When beta-brass (CuZn) (space group Pm-3m) is calculated with PET-OMAD-S (machine-learned potential), the volume is 12.3 Å³/atom. As measured, it has a volume of 12.77 Å³/atom (diffraction).